First-principles data

[HSE06] LaCrSi₂ in Cmcm (remark: not the ground state): volume = 19.7 Å³ per atom
[r2SCAN+SOC] Na₂ThP₂ in P-3m1, +3% uniaxial strain along [0001]: volume = 25.0 Å³ per atom
[SevenNet-0 (machine-learned potential)] YZnGa₅ in P4/mmm: volume = 19.3 Å³ per atom
[revTPSS] IrAl₂ in Fm-3m: volume = 16.7 Å³ per atom
[r²SCAN] MgZn3Te4 in P-4m2: volume = 29.8 Å³ per atom
[rVV10] Bi3SbTe6 in Cm: volume = 36.1 Å³ per atom
[r²SCAN] MgCd₂S₃ in I-4m2: volume = 24.4 Å³ per atom
[PBEsol] HfZr3Ru4Sb4 in P-43m: volume = 20.5 Å³ per atom
[LDA] ScIn4N5 in I-4m2: volume = 14.9 Å³ per atom
[EAM (force field)] bcc tantalum: volume = 18.0 Å³ per atom [experiment: volume = 18.01 Å³/atom (diffraction)]
[mBEEF] SnCGeSi₅ in Pmm2: volume = 18.9 Å³ per atom
[PBEsol] InAl₃P₄ in Pmm2: volume = 21.6 Å³ per atom
[rSCAN] Mg₂CdZnTe₄ in P-4m2: volume = 32.8 Å³ per atom
[BEEF-vdW] TiNiIrAl in F-43m, at 8 GPa: volume = 13.3 Å³ per atom
[WC] Ag3PSe4 in P-43m: volume = 24.4 Å³ per atom
[r2SCAN+rVV10] RuNiCu4 in P4/mmm: volume = 11.5 Å³ per atom
[HSE06] Sr₂Bi₂O₂Se₃ in C2/m: volume = 24.8 Å³ per atom [experiment: Sr2Bi2O2Se3 (P21/c): volume = 24.33 Å³/atom (295 K, diffraction)]
[r2SCAN+SOC] WTaRh₆ in P-6m2: volume = 14.2 Å³ per atom
[mBEEF] Ca₂ZnPtN in P4/mmm: volume = 18.6 Å³ per atom
[r2SCAN+D3(BJ)] La₃AlO in Pm-3m: volume = 25.2 Å³ per atom
[PBEsol+D3(BJ)] HSbS₂ in C2/m, +1.6% biaxial strain in the (010) plane: volume = 19.2 Å³ per atom
[r2SCAN+D3(BJ)-ATM] Cs₂TaOF₅ in I4mm: volume = 21.3 Å³ per atom
[PET-MAD-S 1.6 (machine-learned potential)] hcp indium: volume = 26.1 Å³ per atom [experiment: In (I4/mmm): volume = 26.14 Å³/atom (diffraction)]
[r²SCAN] BaScGeF in P4/nmm, -1% biaxial strain in the (110) plane: volume = 25.0 Å³ per atom